Li2Rh2H3 (Cmmm), (110) surface / r2SCAN / work function Φ 4.40 eV
InAlP2 (I-42d), temperature: 300, bands: hse06, carriers: holes, doping: 19 / strained cells' levels (r2SCAN, without spin-orbit coupling) / deformation potential E_def of the valence band 1.6 eV
antifluorite Rh₂As / r2SCAN / phonon-limited resistivity at 300 K along the most conductive direction (r2SCAN, with any spin-orbit correction) 4.53 uOhm cm
Li2SrPbV2O8 (Pc) / DD-RSH-CAM with spin-orbit coupling / calculated bandgap difference (lowest direct − fundamental, DD-RSH-CAM) 0.31 eV
NF3 (R3c) / r2SCAN+rVV10 / atomic volume 13.8 Å³/atom
Ba₆Y₂CoTa₃O₁₈ (R-3) / r2SCAN+rVV10 / atomic volume 14.8 Å³/atom
Cu₂O (Fd-3m) / r2SCAN / atomic volume 24.5 Å³/atom; vs observed: Cu2O (Pn-3m): volume = 12.96 Å³/atom (diffraction)
ordered SnSb₀.₂As₀.₈ (R-3m) / r2SCAN / atomic volume 24.8 Å³/atom
MgTi4O3 (R-3m) / r2SCAN, from the optical spectrum / plasma frequency of the Drude term 2.30 eV
Ac2Sn2O7 (Fd-3m), carriers: holes / HSE06 with spin-orbit coupling where it matters, at 300 K / HSE06 hole DOS mass 1.11 m₀
La2AcTaNb2O12 (Cmc21) / r2SCAN / ΔHf -3.44 eV per atom
Zr4Mo (C2/m) / r2SCAN / mean imaginary relative permittivity ε″ due to interband transitions in the 800–2500 nm range 59.5 / mean absorption cross section per unit volume of a small sphere in water at wavelengths from 700 to 1350 nm 3.9 μm² per μm³ / mean absorption cross section per unit volume of a small sphere in water at wavelengths from 400 to 700 nm 13.9 μm² per μm³